TlAlZr2O6 [Amm2] / PBEsol / volumetric mass density: 4.764 g/cm3 / average distance from each atom to its closest neighbor: 1.968 angstrom / a: 7.327 angstrom / lattice parameter b: 5.723 angstrom / length of lattice vector c: 8.475 angstrom / mean Al-site bond distance (CN = 5): 1.860 angstrom
HfZr2VN4 [Pmm2], +2.4% uniaxial strain along [010] / LDA / density of states within about 0.2 eV of the Fermi energy: 0.492 states/eV per atom / spin polarization near the Fermi level: 17.68 % / maximum local spin moment: 0.939 μ_B
B2 nickel monoaluminide [Pm-3m], under 3 GPa pressure / MEAM (force field) (remark: without LO-TO splitting) / ω<sub>max</sub>(Γ): 316 1/cm
orthorhombic tridymite (SiO2) [C2221], +1% uniaxial strain along [100] / non-SCC DFTB (tight binding) / strain energy: 0.195 meV atom⁻¹ / axial stress under uniaxial loading (tensile positive): 0.448 GPa
Sn3SiO8 [R-3] / vdW-DF-cx / lowest zone-center optical phonon frequency (negative if imaginary): 76.11 1/cm
magnesium silicon nitride [P3m1] / r2SCAN0 / calculated electronic band gap: 3.77 eV; vs expt.: MgSiN2 (wurtzite-type superstructure, orthorhombic, Pna21): band gap 5.6 eV (powder, X-ray absorption and emission spectroscopy)
Zn<sub>2</sub>SSe [I-42m] / MACE-MPA-0+D3(BJ) (machine-learned potential) / enthalpy of formation: -0.77 eV/atom
LiLaOS [P4/nmm] / PBE (remark: without LO-TO splitting) / ω<sub>max</sub>(Γ): 499 1/cm
Cs<sub>2</sub>O<sub>6</sub>IBr [Cm] / revPBE+D3(BJ) / atomic volume: 20.5 Å³/atom
SnTiPb<sub>2</sub>O<sub>6</sub> [Pmm2] / TPSS / conduction-band effective mass: 0.58 m0
GaAlSc<sub>2</sub>O<sub>6</sub> [Cm] / HSEsol / calculated direct gap E<sub>g</sub>,dir: 5.716 eV
WZr<sub>4</sub>HfN<sub>6</sub> [Pm] / MACE-MPA-0 (machine-learned potential) / B<sub>0</sub>: 266 GPa
CuFeRe<sub>2</sub> [Pmm2] / MACE-MPA-0 (machine-learned potential) / polycrystalline shear modulus in the Voigt-Reuss-Hill approximation: 75.91 GPa / aggregate Young's modulus Y (VRH): 207.8 GPa / Hill-averaged Poisson ratio: 0.369 / longitudinal sound speed in the polycrystalline material: 4.887 km s⁻¹ / polycrystalline transverse sound velocity: 2.229 km s⁻¹ / elastic Debye temperature θ<sub>D</sub>: 315.2 K
GeSi<sub>3</sub> [C2/m] / Tersoff (force field) / lowest zone-center optical phonon frequency (negative if imaginary): 142.6 1/cm
Zn4SSe2Te [Pmm2], +2% uniaxial strain along [100], other dimensions held / PBEsol / average distance from each atom to its closest neighbor: 2.445 angstrom / d<sub>min</sub>(Zn–first shell): 2.377 angstrom / longest center-to-vertex distance in the Zn coordination polyhedron: 2.596 angstrom
Nb4AsP3 [C2], -2% biaxial strain in the (001) plane / LDA (remark: doubtful) / density of states within about 0.2 eV of the Fermi energy: 0.099 states/eV per atom / strain energy: 20.05 meV atom⁻¹
MgBaLi<sub>4</sub>Si<sub>2</sub> [Pmm2], under biaxial strain of -3.6% in the (100) plane / LDA / atomic volume: 18.8 Å³/atom
Ge<sub>3</sub>Si [P-6m2], uniaxial strain ε = -1% along [0001] / PBEsol / a: 3.973 angstrom / length of lattice vector c: 12.88 angstrom / volumetric mass density: 4.639 g/cm3 / average distance from each atom to its closest neighbor: 2.413 angstrom / d<sub>min</sub>(Si–first shell): 2.360 angstrom / longest center-to-vertex distance in the Si coordination polyhedron: 2.420 angstrom
Mn3SeO6 [R3] / r2SCAN+rVV10 / net magnetization: 0.70 Bohr magnetons per atom
Zr<sub>4</sub>HfN<sub>5</sub> [R-3m], +2% biaxial strain in (0001), no Poisson relaxation / PBE / density of states within about 0.2 eV of the Fermi energy: 0.357 states/eV per atom / strain energy: 16.27 meV atom⁻¹ / half-trace of the in-plane stress tensor (compression negative): 10.62 GPa
AlSc<sub>2</sub>BiO<sub>6</sub> [R3] / PET-OMat-S (machine-learned potential) (remark: without LO-TO splitting) / ω<sub>max</sub>(Γ): 633 1/cm
Mn2Fe5Ni [Amm2] / PBE (remark: doubtful: it includes the strain energy of another functional's geometry) / enthalpy of formation: 0.13 eV/atom
TiZrMn<sub>2</sub>O<sub>6</sub> [R3] / rigid-ion Morse (force field) / elastic tensor component C<sub>44</sub>: 51.12 GPa / Hill-averaged Poisson ratio: 0.294 / longitudinal sound speed in the polycrystalline material: 6.888 km s⁻¹ / polycrystalline transverse sound velocity: 3.720 km s⁻¹ / elastic Debye temperature θ<sub>D</sub>: 541.0 K
L12 Ni<sub>3</sub>Mn / PBEsol / net magnetization: 1.13 Bohr magnetons per atom; vs expt.: saturation moment per atom 1.1 μB (Cu3Au(L1_2) type, ordered, extrapolated to 0 K, highest reported value)
antimony(III) telluride [Immm] / PBEsol / a: 4.304 angstrom / lattice parameter b: 6.238 angstrom / length of lattice vector c: 22.79 angstrom / volumetric mass density: 6.799 g/cm3 / average distance from each atom to its closest neighbor: 3.068 angstrom; vs expt.: Sb2Te3 (R-3m): density 6.29 g/cm³ (solid at its melting point)
BiSbTe3, sheet / PBEsol / CBM depth below vacuum: 4.56 eV
molybdenum, uniaxial strain ε = +2.4% along [111] / PBEsol / atomic volume: 15.4 Å³/atom; vs expt.: unstrained Mo (Im-3m): volume 15.57 Å³/atom (diffraction)
Zn<sub>2</sub>TlNaF<sub>6</sub> [Pmm2] / PBE / conduction-band effective mass: 0.63 m0
WSTe [Cm] / PBE+D3(BJ) / atomic volume: 21.5 Å³/atom
NiCoFe [I4mm] / MEAM (force field) / elastic tensor component C<sub>44</sub>: 84.79 GPa / Hill-averaged Poisson ratio: 0.338 / longitudinal sound speed in the polycrystalline material: 5.821 km s⁻¹ / polycrystalline transverse sound velocity: 2.880 km s⁻¹ / elastic Debye temperature θ<sub>D</sub>: 428.4 K; vs expt.: NiCoFe (alloy, Fm-3m): Poisson's ratio 0.34 (isotropic average from single-crystal sound velocities)
Mg<sub>4</sub>GeSiO<sub>8</sub> [P3m1] / rigid-ion Morse (force field) / atomic volume: 11.1 Å³/atom
Sn2Si [Imma], -0.5% uniaxial strain along [010] / PBE / density of states within about 0.2 eV of the Fermi energy: 0.111 states/eV per atom / strain energy: 0.184 meV atom⁻¹ / axial stress under uniaxial loading (tensile positive): -0.350 GPa